Computed values

HfZr2C3 (space group #164), same cell size and shape as HfTa2C3 | WC | calculated band-gap energy 0.00 eV
cubic BaMoO3, +2% biaxial strain parallel to (110), zero out-of-plane strain | AM05 | calculated band-gap energy 0.00 eV
Cd2SnMgO4 (space group #25), -1.6% equibiaxial strain in (001) | PBE0@PBE | calculated band-gap energy 2.10 eV
V2Mo2SSe7 (space group #156) | GGA-PBE | calculated band-gap energy 0.00 eV
MgCd2Zn2O5 (space group #12), -0.75% axial strain in the [100] direction | GGA-PBE | calculated band-gap energy 0.31 eV
TiTaNb2N4 (space group #123), at a pressure of 1.5 GPa | r2SCAN meta-GGA | calculated band-gap energy 0.00 eV
Li2GeTeO6 (space group R3) | GW (G0W0@PBE) | calculated band-gap energy 3.41 eV [experiment: band gap = 4.65 eV (powder, diffuse reflectance)]
SnGe2N4 (space group #74), -1% equibiaxial strain in (001) | HSE06@PBE | calculated band-gap energy 2.06 eV
willemite-II Si3N4 | PBE0@PBE | calculated band-gap energy 6.20 eV [experiment: Si3N4 (amorphous): band gap = 5.0 eV (approximate value)]
Ge3SiO8 (space group #10), -1% equibiaxial strain in (100) | GW (G0W0@PBE) | calculated band-gap energy 4.87 eV
CsKSiF6 (space group F-43m) | HSE06@PBE | calculated band-gap energy 9.42 eV
WS3 (space group #130) | B3LYP | calculated band-gap energy 1.98 eV